Simulation summary

Q: What does r²SCAN+D3(BJ) give for vulcanite CuTe (+4.5% biaxial strain in (001), no Poisson relaxation) (remark: without LO-TO splitting)?
A: The top optical phonon is 178 cm-1.

Task: estimate the r2SCAN result for Cs6Te2SeS (space group P3) (in the Fr6Te2SeS lattice) (remark: without LO-TO splitting).
Answer: top optical phonon 364 cm-1

Q: What does r2SCAN give for Rb2MgI4 (space group I4/mmm) (in the Cs2MgI4 lattice) (remark: without LO-TO splitting)?
A: The top optical phonon is 157 cm-1.

Q: What does PET-OMat-S (machine-learned potential) give for CdZnSn2Sb4 (space group I-4) (under 4.5 GPa pressure) (remark: without LO-TO splitting)?
A: The top optical phonon is 209 cm-1.

Task: estimate the HSE06 result for Hg2Mg2Se3Te (space group P-4m2) (+1.6% biaxial strain in (100), no Poisson relaxation) (remark: without LO-TO splitting).
Answer: top optical phonon 287 cm-1

Task: estimate the PBEsol result for Nb2W3C2N3 (space group P-6m2) (remark: without LO-TO splitting).
Answer: top optical phonon 715 cm-1

Task: estimate the PBEsol result for cubic antiperovskite Sr3SnO (remark: without LO-TO splitting).
Answer: top optical phonon 247 cm-1

Q: What does HSE06 give for rock-salt GaN ((110) plane strained biaxially by +1.5%) (remark: without LO-TO splitting)?
A: The top optical phonon is 245 cm-1.
In the lab, unstrained GaN (F-43m) shows a highest zone-centre phonon of 552 cm⁻¹.

Q: What does PBEsol give for ordered Mg0.5Zn0.5Se (space group P-4m2) ([100], [001] shear strain component = +1.5%) (remark: without LO-TO splitting)?
A: The top optical phonon is 303 cm-1.

Q: What does PBEsol give for NbAsP (space group C2/m) ([001], [010] shear strain component = +1.2%) (remark: without LO-TO splitting)?
A: The top optical phonon is 376 cm-1.

Task: estimate the r2SCAN result for CsK4CuO2Se (space group P4/mmm) (+0.75% axial strain in the [001] direction) (remark: without LO-TO splitting).
Answer: top optical phonon 630 cm-1

Task: estimate the PBEsol result for Nb3B4 (space group Immm) (+4.5% shear strain between [010] and [001]) (remark: without LO-TO splitting).
Answer: top optical phonon 762 cm-1

Q: What does EAM (force field) give for FePt2Ni (space group P4/mmm) (remark: without LO-TO splitting)?
A: The top optical phonon is 240 cm-1.

Task: estimate the r2SCAN result for Au6Sb3Te2Se (space group Cm) (remark: without LO-TO splitting).
Answer: top optical phonon 146 cm-1

Task: estimate the PET-OMat-S (machine-learned potential) result for Cu3Au-type CrPt3 ((001) plane strained biaxially by -0.75%) (remark: without LO-TO splitting).
Answer: top optical phonon 201 cm-1

Q: What does SevenNet-l3i5 (machine-learned potential) give for Sc2ZnIn (space group P4/mmm) (+2.25% shear strain between [100] and [001]) (remark: without LO-TO splitting)?
A: The top optical phonon is 169 cm-1.

Q: What does r2SCAN give for CoSn2 (space group Fm-3m) ((001) plane strained biaxially by -1%) (remark: without LO-TO splitting)?
A: The top optical phonon is 192 cm-1.

Q: What does r2SCAN give for PdP2 (space group C2/c) (remark: without LO-TO splitting)?
A: The top optical phonon is 462 cm-1.

Task: estimate the r2SCAN result for CuInSiSe4 (space group I-4) (remark: without LO-TO splitting).
Answer: top optical phonon 415 cm-1

Task: estimate the PET-OMat-S (machine-learned potential) result for AuIn3As2Te2 (space group P-4m2) (in the AgIn3As2Te2 lattice) (remark: without LO-TO splitting).
Answer: top optical phonon 194 cm-1

Q: What does PET-OMat-S (machine-learned potential) give for ZrNbP (space group I4/mmm) (remark: without LO-TO splitting)?
A: The top optical phonon is 329 cm-1.

Q: What does r2SCAN give for In3GaB2As6 (space group P3m1) (remark: without LO-TO splitting)?
A: The top optical phonon is 646 cm-1.

Q: What does PET-OMat-S (machine-learned potential) give for AgCuF6 (space group P312) ([11-20], [1-100] shear strain component = +1.2%) (remark: without LO-TO splitting)?
A: The top optical phonon is 475 cm-1.

Task: estimate the r2SCAN result for Sr2Bi3 (space group Immm) (remark: without LO-TO splitting).
Answer: top optical phonon 124 cm-1

Task: estimate the PBEsol result for Hg3ZnS2Te2 (space group Pmm2) (remark: without LO-TO splitting).
Answer: top optical phonon 252 cm-1

Q: What does r²SCAN+D3(BJ) give for In2TeS4 (space group C2/m) (remark: without LO-TO splitting)?
A: The top optical phonon is 353 cm-1.

Task: estimate the PET-OMat-S (machine-learned potential) result for In5Ga2P5As2 (space group R3m) (at 1 GPa) (remark: without LO-TO splitting).
Answer: top optical phonon 349 cm-1

Task: estimate the PET-OMAD-S (machine-learned potential) result for GaAl5P3As3 (space group P3m1) (remark: without LO-TO splitting).
Answer: top optical phonon 439 cm-1

Task: estimate the LDA result for Cs2SnCl4Br2 (space group C2/m) (remark: without LO-TO splitting).
Answer: top optical phonon 284 cm-1

Q: What does PET-OMat-S (machine-learned potential) give for Ga3B2As4Sb (space group Imm2) (remark: without LO-TO splitting)?
A: The top optical phonon is 572 cm-1.

Q: What does r2SCAN give for BaAu2SiTe3Se (space group P1) (remark: without LO-TO splitting)?
A: The top optical phonon is 384 cm-1.

Q: What does PET-OMat-S (machine-learned potential) give for ZrSi2-type HfSi2 (+1.5% biaxial strain in (010), no Poisson relaxation) (remark: without LO-TO splitting)?
A: The top optical phonon is 395 cm-1.